ScPd2Pb (Fm-3m): calculated and measured properties

### Lattice constant a
| source | value | notes |
|---|---|---|
| measured | 6.63 Å | powder X-ray diffraction |
| DFT-r2SCAN | 6.647 Å | calculated |